WMoS₂Se₂, freestanding sheet, uniaxial strain of +3.2% parallel to the shortest primitive vector, no Poisson relaxation by PET-MAD-S 1.6+D3(BJ) (machine-learned potential) => energy relative to the unstrained cell 12.33 meV/atom, uniaxial stress, positive in tension 3.894 N/m
Eu₄IrTl in F4̄3m by PBE+U => largest spin moment on one atom 6.820 μB
WMoO6 in P4/mmm, at 8 GPa by PBEsol => volume 13.3 Å³ per atom
Co3AlSnS2 in R-3m by PET-OMat-S (machine-learned potential) => volume 14.7 Å³ per atom
NiCu₂Al₃ in Fmm2, lattice fixed to that of IrCu₂Al₃ by r²SCAN => mean distance to the nearest neighbour 2.403 Å, mean distance from the Ni site to its 13 nearest neighbours 2.782 Å
Sn₄SiGe₅ in Imm2, +1.5% biaxial strain parallel to (001) by LDA => density of states within about 0.2 eV of the Fermi level 0.060 states/eV per atom, energy relative to the unstrained cell 3.670 meV/atom, mean in-plane stress, positive in tension 1.489 GPa
AgAlS2 in P3m1, -1% uniaxial strain along [1-100] by AM05 => hole mass (harmonic mean over directions) 0.733 m_e, energy relative to the unstrained cell 0.637 meV/atom, uniaxial stress, positive in tension -1.095 GPa
In₃GaP₄ in Cm, -0.75% biaxial strain parallel to (001) by LDA (remark: doubtful: the gap is so narrow that the bands may be inverted) => hole mass (harmonic mean over directions) 0.087 m_e
Ca₂TiRuO₆ in Fm3̄m by PBE => volume 11.8 Å³ per atom
Ga₃NAs₂ in Imm2 by r²SCAN => density 5.627 g/cm³, mean distance to the nearest neighbour 2.137 Å, lattice constant a 3.740 Å, lattice constant b 11.27 Å, lattice constant c 5.224 Å, mean distance from the Ga site to its first shell of neighbours 2.043 Å
PbBi₂Se₄, freestanding sheet, uniaxially strained in-plane by +3%, normal to a shortest lattice vector by r²SCAN => electron affinity 5.16 eV
AgAu₂N in P4/mmm, -1% biaxial strain parallel to (001) by PBE => mean in-plane stress, positive in tension -2.563 GPa
Ge2Pb5C5 in P3m1 by PBE => density of states within about 0.4 eV of the Fermi level 0.377 states/eV per atom
TiTaNbC₃ in P3m1 by MACE-MPA-0 (machine-learned potential) => shear modulus (Hill average) 203.8 GPa, Young's modulus (Hill average) 504.0 GPa, elastic constant C11 575.3 GPa, elastic constant C12 173.0 GPa, elastic constant C13 204.4 GPa, elastic constant C33 552.9 GPa
ZrSiS in P4/nmm, -2.4% biaxial strain parallel to (001) by MACE-MPA-0+D3(BJ) (machine-learned potential) => volume 15.8 Å³ per atom [lab value: unstrained ZrSiS (P4/nmm): volume 16.86 Å³/atom (diffraction)]
GeSi₂N₄ in Pm by PBE => shortest distance from Ge to its first shell of neighbours 1.829 Å, longest distance from Ge to its first shell of neighbours 1.873 Å
PdAg7 in Pmm2 by WC => density of states within about 0.2 eV of the Fermi level 0.292 states/eV per atom
zinc-blende AlP in F-43m by LDA => volume 20.2 Å³ per atom
Ba2Sc4ZrTiO12 in Pm by PBEsol => volume 12.5 Å³ per atom
TiVO4 in I-4m2, +4.5% shear strain between [110] and [001] by r²SCAN => net magnetic moment 0.17 μB per atom
TiPdZn₂ in P4/mmm, +1.6% biaxial strain parallel to (100) by MACE-MPA-0 (machine-learned potential) => volume 15.2 Å³ per atom
Li₄TaBiV₂O₁₂ in R3, +2.4% biaxial strain parallel to (0001) by MACE-MPA-0 (machine-learned potential) => volume 11.0 Å³ per atom
Mo₄SSe₇ in Cm by PBE+D3(BJ) (remark: doubtful) => mean electron effective mass 0.53 electron masses
B11 TiAg in P4/nmm by TPSS => density of states within about 0.2 eV of the Fermi level 0.477 states/eV per atom